1T-titanium disulphide by r2SCAN+rVV10 → volume 19.2 Å³ per atom [experiment: volume 18.96 Å³/atom (diffraction)]